Computed values

We ran HSE06+D3 on hexagonal MnPtGa (P63/mmc) and found that its volume is 14.7 Å^3/atom. Experimentally, it has a volume of 15.08 Å³/atom (diffraction).